Computed values

Task: estimate the PBEsol ΔSCF, scaled to measurement result for Ca₃HfMgO₁₂Si₃ (space group Ia3̄, No. 206).
Answer: estimated position of the lowest-energy 4f–5d absorption of trivalent cerium 2.68 eV